First-principles data

When Rh3Ni (P6_3/mmc) is calculated with PET-OMat-S (machine-learned potential), the formation enthalpy is 0.06 eV/atom. We ran DFT-LDA on VSe (Pnma) and found that its calculated energy band gap is 0.00 eV. When BeMg2SSe2 (Imm2) is calculated with PET-OMAD-S (machine-learned potential) (remark: without LO-TO splitting), the highest optical phonon frequency at Γ is 508 cm^-1. We ran DFT-LDA on PbZrS3 (Pm-3m) (remark: without LO-TO splitting) and found that its highest optical phonon frequency at Γ is 379 cm^-1. When wurtzite CdO (P63mc) (+2% uniaxial strain along [11-20]) is calculated with GGA-PBEsol, the lowest optical phonon frequency at Γ (imaginary shown as negative) is 55.44 cm^-1. When CaFeIrGe2 (F222) (F222 order) is calculated with HSE (remark: doubtful: it includes the strain energy of another functional's geometry), the formation enthalpy is -0.51 eV/atom. We ran PET-OMat-S (machine-learned potential) on Fe3Ir (P4/mmm) (+3.6% biaxial strain in the (001) plane, other dimensions held) and found that its strain energy Es is 41.86 meV atom⁻¹ and its ⟨σ∥⟩ (tension positive) is 14.38 GPa. When C2Cl2FNS (P2_12_12_1) is calculated with HSEsol, the calculated minimum vertical band gap is 5.173 eV. We ran GGA-PBEsol on Pb4MgSeTe4 (I4/mmm) and found that its B0 is 44 GPa. When Ag5SbS4 (C2/m) (+1% uniaxial strain along [100]) is calculated with GGA-PBEsol, the volume per atom is 19.3 Å³ per atom. Experimentally, unstrained Ag5SbS4 (Cmc21) has a volume of 20.80 Å³/atom (diffraction). We ran GGA-PBEsol on Cs2PbZn2S4 (C2/m) (+0.8% biaxial strain in the (001) plane) and found that its volume per atom is 27.0 Å³ per atom. When LuAlO3 (R3m) is calculated with SevenNet-0+D3(BJ) (machine-learned potential), the volume per atom is 10.0 Å³ per atom. When DyAgCu3Au (R3m) is calculated with MACE-MPA-0 (machine-learned potential), the B0 is 102 GPa. We ran PBEsol+DMFT on HfMnRhNi (F-43m) and found that its calculated energy band gap is 0.00 eV. We ran PET-MAD-S 1.6 (machine-learned potential) on K2NaLaF6 (P4/mbm) and found that its maximum phonon frequency at Γ (simulation cell) is 503.8 cm^-1 and its energy relative to the I4/m ordering is 36.65 meV atom⁻¹. When MnCoPd2Cu8 (I4mm) is calculated with MACE-MPA-0 (machine-learned potential), the formation enthalpy is -0.01 eV/atom. When Ti2WP2 (P4/mbm) (on the lattice of Ti2WB2) is calculated with PET-MAD-S 1.6 (machine-learned potential), the shear modulus (VRH average) is 209.1 GPa, the VRH Young's modulus is 539.0 GPa, the elastic stiffness constant C11 is 723.2 GPa, the elastic stiffness constant C12 is 343.3 GPa, the elastic stiffness constant C13 is 293.6 GPa and the elastic stiffness constant C33 is 561.2 GPa. We ran GGA-PBEsol on Rh10SnGe5 (Pm) (-1.5% biaxial strain in the (001) plane) and found that its density of states within about 0.4 eV of the Fermi energy is 0.537 states/eV per atom, its strain energy Es is 5.716 meV atom⁻¹ and its ⟨σ∥⟩ (tension positive) is -4.272 GPa. When La3Cr2N6 (I4/mmm) (spins ferromagnetic) is calculated with MS-PBEl, the total magnetic moment per atom is 0.25 Bohr magnetons per atom. We ran r2SCAN+D3(BJ) on ordered MoPtS2.5Te1.5 (P3m1) and found that its D_calc is 7.481 g/cm³, its nearest-neighbor distance averaged over all atoms is 2.496 Å, its a-axis lattice constant is 3.404 Å, its cell parameter along the c axis is 24.89 Å and its mean radius of the first coordination shell around the platinum site is 2.415 Å. When Mo3Si2 (P4/mbm) is calculated with WC, the density of states within about 0.2 eV of the Fermi energy is 0.645 states/eV per atom. When ordered CuSn0.5Si0.5P2 (C2) is calculated with PET-OMAD-S (machine-learned potential), the volume per atom is 19.0 Å³ per atom. We ran GGA-PBEsol on TiNb2AlC2 (P63/mmc) (+2.25% shear strain between [1-100] and [0001]) and found that its density of states within about 0.4 eV of the Fermi energy is 0.302 states/eV per atom, its strain energy Es is 3.226 meV atom⁻¹ and its tangential stress is 3.577 GPa. When BaEr2MnO5 (Immm) is calculated with r²SCAN, the total magnetic moment per atom is 1.14 Bohr magnetons per atom. When TaCd (Cmme) is calculated with GGA-PBEsol, the lowest optical phonon frequency at Γ (imaginary shown as negative) is 28.79 cm^-1. When Ba4MgIn3 (R-3m) is calculated with GGA-PBEsol (remark: without LO-TO splitting), the highest optical phonon frequency at Γ is 145 cm^-1. We ran r²SCAN on Rh2CoNiAl4 (R-3m) and found that its volume per atom is 12.5 Å³ per atom. We ran HSE on FeGa4 (P4/mmm) and found that its density of states within about 0.4 eV of the Fermi energy is 0.340 states/eV per atom, its spin polarization near the Fermi level is 0.88 % and its highest spin moment of any atom is 2.890 Bohr magnetons. When NiZrO3 (R-3) is calculated with PBEsol+SOC, the total magnetic moment per atom is 0.40 Bohr magnetons per atom. We ran PBEsol+U on CsMnBr3 (P6_3/mmc) (+2% biaxial strain in the (0001) plane) (remark: not the ground state; doubtful) and found that its hole effective mass (harmonic mean over directions) is 1.011 m_0. We ran r2SCAN+rVV10 on Zr2Hf2PtSe10 (P3m1) (+1.5% uniaxial strain along [11-20], other dimensions held) and found that its strain energy Es is 2.119 meV atom⁻¹ and its longitudinal stress in uniaxial tension (+) or compression (−) is 1.886 GPa. We ran GLLB-SC on Ga2Si2O7 (C2/m) (-2.4% uniaxial strain along [001]) (remark: doubtful: the differences between the cells may be largely numerical noise or rounding) and found that its electron band mass is 0.43 m_0.